Calculations on CsZnF3 (Pm-3m) with GGA-PBEsol yield a VRH shear modulus G of 35.64 GPa, a Hill Young's modulus EH of 92.53 GPa, an elastic tensor component C11 of 112.1 GPa, an elastic tensor component C12 of 58.64 GPa and an elastic tensor component C44 of 43.21 GPa.

Calculations on Ti3W2VN6 (Amm2) with PET-OMat-S (machine-learned potential) yield a VRH shear modulus G of 158.6 GPa, a Hill Young's modulus EH of 404.1 GPa, a Poisson's ratio νH in the Hill approximation of 0.274, a polycrystalline longitudinal sound velocity of 7.411 km s⁻¹, a speed of sound (shear waves, polycrystal) of 4.134 km s⁻¹ and a θD from the mean sound velocity of 643.9 K.

With PET-OMat-S (machine-learned potential), we obtain for Al3NiPtIr (P4mm) a VRH shear modulus G of 68.39 GPa, a Hill Young's modulus EH of 182.8 GPa, an elastic tensor component C11 of 259.9 GPa, an elastic tensor component C12 of 142.2 GPa, an elastic tensor component C13 of 165.5 GPa and an elastic tensor component C33 of 214.7 GPa.

With r2SCAN+rVV10, we obtain for zinc chloride (ZnCl2) (R-3m) a VRH shear modulus G of 14.22 GPa, a Hill Young's modulus EH of 36.57 GPa, an elastic tensor component C11 of 85.66 GPa, an elastic tensor component C12 of 33.36 GPa and an elastic tensor component C13 of 9.43 GPa.

With SevenNet-0 (machine-learned potential), we obtain for Mg2Cu3O5 (Imm2) a VRH shear modulus G of 18.40 GPa, a Hill Young's modulus EH of 51.06 GPa, a Poisson's ratio νH in the Hill approximation of 0.388, a polycrystalline longitudinal sound velocity of 4.567 km s⁻¹, a speed of sound (shear waves, polycrystal) of 1.958 km s⁻¹ and a θD from the mean sound velocity of 295.8 K.

With PET-OMAD-S (machine-learned potential), we obtain for AlIn2BAs4 (Cm) a VRH shear modulus G of 32.83 GPa, a Hill Young's modulus EH of 84.66 GPa, a Poisson's ratio νH in the Hill approximation of 0.289, a HV (empirical estimate) of 4.957 GPa, a polycrystalline longitudinal sound velocity of 4.628 km s⁻¹ and a speed of sound (shear waves, polycrystal) of 2.519 km s⁻¹.

Experimentally, GaN (F-43m) has a C11 of 285 GPa (4.7 K, picosecond acoustics). Experimentally, GaN (F-43m) has a Young's modulus of 293 GPa (film, Berkovich nanoindentation), a C12 of 149 GPa (film, 515 nm, 295 K, surface Brillouin scattering) and a C44 of 157.7 GPa (film, 515 nm, 295 K, surface Brillouin scattering). Experimentally, GaN (P63mc) has a shear modulus of 123 GPa (isotropic average of measured elastic constants). Calculations on zinc blende gallium nitride with PBEsol+D3(BJ) yield a VRH shear modulus G of 105.9 GPa, a Hill Young's modulus EH of 269.4 GPa, an elastic tensor component C11 of 277.1 GPa, an elastic tensor component C12 of 156.4 GPa and an elastic tensor component C44 of 154.3 GPa.

Calculations on Ni3RuSi8 (R-3m) with MACE-MPA-0 (machine-learned potential) yield a VRH shear modulus G of 35.67 GPa, a Hill Young's modulus EH of 99.51 GPa, an elastic tensor component C11 of 194.0 GPa, an elastic tensor component C12 of 132.0 GPa, an elastic tensor component C13 of 133.6 GPa and an elastic tensor component C33 of 244.4 GPa.

With MACE-MPA-0 (machine-learned potential), we obtain for NiCuFe6 (P4/mmm) a VRH shear modulus G of 48.83 GPa, a Hill Young's modulus EH of 133.8 GPa, an elastic tensor component C11 of 273.4 GPa, an elastic tensor component C12 of 65.49 GPa, an elastic tensor component C13 of 172.1 GPa and an elastic tensor component C33 of 188.3 GPa.

With PET-OMat-S+D3(BJ) (machine-learned potential), we obtain for Mo4Se5Te3 (P3m1) a VRH shear modulus G of 34.75 GPa, a Hill Young's modulus EH of 84.67 GPa, an elastic tensor component C11 of 157.6 GPa, an elastic tensor component C12 of 45.97 GPa, an elastic tensor component C13 of 14.54 GPa and an elastic tensor component C33 of 55.34 GPa.

Calculations on Ni2RuFe2 (I4mm) with PET-OMat-S (machine-learned potential) yield a VRH shear modulus G of 82.19 GPa, a Hill Young's modulus EH of 213.6 GPa, an elastic tensor component C11 of 321.9 GPa, an elastic tensor component C12 of 77.62 GPa, an elastic tensor component C13 of 143.9 GPa and an elastic tensor component C33 of 224.5 GPa.

With PET-OMat-S (machine-learned potential), we obtain for Mo2WNb (P2/m) a VRH shear modulus G of 96.47 GPa, a Hill Young's modulus EH of 255.6 GPa, a Poisson's ratio νH in the Hill approximation of 0.325, a polycrystalline longitudinal sound velocity of 5.606 km s⁻¹, a speed of sound (shear waves, polycrystal) of 2.854 km s⁻¹ and a θD from the mean sound velocity of 374.6 K.

With SevenNet-0 (machine-learned potential), we obtain for MnCdTe2 (P3m1) (remark: not the ground state) a VRH shear modulus G of 7.75 GPa, a Hill Young's modulus EH of 21.66 GPa, an elastic tensor component C11 of 44.88 GPa, an elastic tensor component C12 of 31.37 GPa, an elastic tensor component C13 of 27.37 GPa and an elastic tensor component C33 of 54.64 GPa.

Experiment gives SiC (P63mc) a shear modulus of 183 GPa (α (mainly 6H), ceramic, pressureless sintered with B, residual graphite, density 3.163 g/cm3, ultrasonic wave speeds), a Young's modulus of 450 GPa (6H, approximate value), a Poisson's ratio of 0.16 (α (mainly 6H), ceramic, pressureless sintered with B, residual graphite, density 3.163 g/cm3, ultrasonic wave speeds) and a Knoop hardness of 2480 kgf/mm² (6H). With GFN1-xTB (tight binding), we obtain for 6H-SiC (P63mc) (started as P63mc (form 2)) a VRH shear modulus G of 135.7 GPa, a Hill Young's modulus EH of 333.2 GPa, a total energy with respect to the P-6m2 structure of -401.7 meV per atom, a Poisson's ratio νH in the Hill approximation of 0.228 and a HV (empirical estimate) of 20.49 GPa.

With SCAN, we obtain for Al3PBiSb (P3m1) a VRH shear modulus G of 32.99 GPa, a Hill Young's modulus EH of 83.53 GPa, an elastic tensor component C11 of 107.2 GPa, an elastic tensor component C12 of 37.15 GPa, an elastic tensor component C13 of 30.88 GPa and an elastic tensor component C33 of 123.7 GPa.

Calculations on cubic scandium fluoride with GGA-PBE yield a VRH shear modulus G of 42.61 GPa, a Hill Young's modulus EH of 110.8 GPa, an elastic tensor component C11 of 239.3 GPa, an elastic tensor component C12 of 18.62 GPa and an elastic tensor component C44 of 19.66 GPa.